Calculated properties

AlAuPtRu (Pmmm, no. 47), P = 9 GPa by LDA => cell volume per atom 14.0 Å^3/atom
Sb2SSeI2 (Pmn21), -2.4% uniaxial strain along [010] by PBE+D4 => electron effective mass 0.32 mₑ
AuCuSn2 (P-3m1, no. 164) by PBE (remark: doubtful: it includes the strain energy of another functional's geometry) => formation enthalpy -0.10 eV/atom
AgLiS (Cmcm, no. 63), biaxially strained by -2% in the (010) plane by PBE+D3(BJ) => calculated bandgap 1.33 eV
NiPdZn2 (Pmmm, no. 47) by PBE => density of states N(E) averaged over approximately E_F ± 0.2 eV 0.284 states/eV per atom, mean magnitude of the group velocity on the Fermi surface 7.873 10⁵ m/s
ordered In0.5Ga0.5P (P3m1, no. 156) by PBE => cell volume per atom 23.6 Å^3/atom
B6Sb (R-3m, no. 166) by PBE => B_0 160 GPa
Rb4HgP2 (R-3m) by rev-vdW-DF2 => calculated bandgap 0.62 eV
As2Fe2O8Sr (R-3, no. 148) by r2SCAN => maximum spin magnetic moment on a single atom 3.660 μ_B
GaAl3N4 (P-43m) by CHGNet 0.3.0 (machine-learned potential) => cell volume per atom 10.9 Å^3/atom
LuAP (P63/mmc, no. 194), biaxially strained by -1% in the (10-10) plane by HSE06@PBE => calculated direct band gap 5.905 eV
cubic perovskite rubidium cadmium trifluoride, sheared by +0.75% between the [001] and [110] axes by PBE => average high-frequency dielectric constant 2.427, isotropically averaged refractive index n(λ → ∞) 1.558
Heusler Ag2LiSn (Fm-3m, no. 225) by PBEsol => D_calc 8.077 g/cm^3, mean nearest-neighbour (NN) spacing 2.835 Å, a-axis lattice constant 6.548 Å, average of the 8 shortest interatomic distances from the Ag site 2.835 Å [experiment: a = 6.592 Å (293 K, diffraction)]
Ga3In2Sb6Tl (Pmm2, no. 25) by PBE (remark: doubtful: it includes the strain energy of another functional's geometry) => formation enthalpy -0.08 eV/atom
Al2LaLuO6 (I-42m, no. 121) by PBE => lowest ω_opt(Γ) (< 0 if imaginary) -152.7 cm⁻¹
barium titanium oxide (Amm2, no. 38) by PBEsol => formation enthalpy -3.23 eV/atom [experiment: BaTiO3 (P4mm): formation enthalpy -1659.8 kJ/mol (298 K)]
HgO (P3221) by PBE+D4 => cell volume per atom 17.0 Å^3/atom [experiment: HgO (Imm2): volume 16.13 Å³/atom (diffraction)]
ordered Sn0.25Ge0.75 (P-4m2, no. 115), uniaxial strain ε = -1% along [110] by PBEsol => mean ε_trans 0.307 %
lithium niobite (P-6m2, no. 187) by PBE => density of states N(E) averaged over approximately E_F ± 0.4 eV 0.453 states/eV per atom
Sr2ZrTiO6 (P4mm) by HSEsol => calculated bandgap 3.42 eV
ordered InP0.8As0.2 (R3m, no. 160), biaxially strained by +3% in the (0001) plane by MACE-MPA-0 (machine-learned potential) => strain energy E_s 18.37 meV per atom, mean in-plane stress (negative in compression) 3.457 GPa
theta-TaN (P-6m2), +1.5% biaxial strain in the (0001) plane by SevenNet-0 (machine-learned potential) => strain energy E_s 8.541 meV per atom, mean in-plane stress (negative in compression) 8.187 GPa
Sn6Si5C (P3m1) by PET-MAD-S 1.6 (machine-learned potential) => lowest ω_opt(Γ) (< 0 if imaginary) 12.99 cm⁻¹
GST124, 2D form, keeping the SnSb2Te4 lattice by LDA => VBM depth below vacuum 5.12 eV